DFT results

| crystal | symmetry | system | measured | theory | orientationally averaged κph at T = 300 K from the BTE with MLIP force constants [W/(m·K)] | largest principal value of the lattice thermal conductivity tensor at 300 K (machine learning interatomic potential, phonon BTE) [W/(m·K)] | MLIP-BTE phonon thermal conductivity at 300 K, minimised over all directions [W/(m·K)] | MLIP-based Boltzmann-transport lattice thermal conductivity anisotropy (highest/lowest direction) at 300 K | average isotopically pure lattice thermal conductivity at 300 K (BTE, machine-learning potential) [W/(m·K)] | mean frequency-normalised phonon linewidth at 300 K from MLIP-based Boltzmann transport [%] |
|---|---|---|---|---|---|---|---|---|---|---|
| orthorhombic AlTaO4 (aluminum tantalate) | Pbcn | temperature: 300 | AlTaO4 (C2/m): thermal conductivity 3.9 W/(m K) (polycrystal, 94.5% dense, 298 K, laser flash with DSC heat capacity) | Boltzmann equation in PET-MAD, on a structure that the potential relaxed and DFT didn't | 10.97 | 13.68 | 7.37 | 1.86 | 10.97 | 1.28 |
| cubic VPtAl | F-43m | temperature: 300 | - | Boltzmann equation in PET-MAD, on a structure that the potential relaxed and DFT didn't | 25.26 | 25.26 | 25.26 | 1.00 | 25.36 | 0.77 |
| trigonal GaGeP | P3m1 | temperature: 300 | - | Boltzmann equation in PET-MAD, on a structure that the potential relaxed and DFT didn't | 40.24 | 42.37 | 35.97 | 1.18 | 43.91 | 0.60 |
| tetragonal CuGaTe2 (copper gallium telluride) | P-4m2 | temperature: 300 | CuGaTe2 (chalcopyrite, I-42d): thermal conductivity 0.064 W/(cm K) | Boltzmann equation in PET-MAD, on a structure that the potential relaxed and DFT didn't | 14.90 | 15.57 | 13.57 | 1.15 | 15.31 | 0.97 |
| SrLa2Al2O7 | I4/mmm | temperature: 300, grain: 20 | - | Boltzmann equation in PET-MAD, on a structure that the potential relaxed and DFT didn't | 9.01 | 10.04 | 6.94 | 1.45 | 9.02 | 1.95 |
| tetragonal Cu5Pt4O9 | I-42m | temperature: 300, grain: 50 | - | Boltzmann equation in PET-OMat, on a structure that the potential relaxed and DFT didn't | 11.83 | 16.05 | 9.73 | 1.65 | 11.92 | 1.09 |
| orthorhombic BeSnP2 | Pmc21 | temperature: 300 | - | Boltzmann equation in PET-MAD, on a structure that the potential relaxed and DFT didn't | 34.47 | 50.35 | 26.08 | 1.93 | 40.15 | 0.34 |
| tetragonal Be2Si5N8 | P-42m | temperature: 300 | - | Boltzmann equation in PET-MAD, on a structure that the potential relaxed and DFT didn't | 148.43 | 163.50 | 118.28 | 1.38 | 155.28 | 0.16 |
| orthorhombic PbHfO4 | Cmmm | temperature: 300 | - | Boltzmann equation in PET-MAD, on a structure that the potential relaxed and DFT didn't | 19.43 | 25.15 | 15.16 | 1.66 | 19.51 | 1.52 |
| trigonal CaSc2Zr3Co4Bi4Te2 | P3m1 | temperature: 300 | - | Boltzmann equation in PET-MAD, on a structure that the potential relaxed and DFT didn't | 4.82 | 5.61 | 3.26 | 1.72 | 4.88 | 0.90 |
| orthorhombic Cs2MnO3 | Cmce | temperature: 300 | - | Boltzmann equation in PET-OMat, on a structure that the potential relaxed and DFT didn't | 0.66 | 1.02 | 0.47 | 2.17 | 0.66 | 7.35 |
| orthorhombic CdZnS2 | Pna21 | temperature: 300 | - | Boltzmann equation in PET-MAD, on a structure that the potential relaxed and DFT didn't | 8.45 | 9.24 | 7.49 | 1.23 | 8.83 | 1.10 |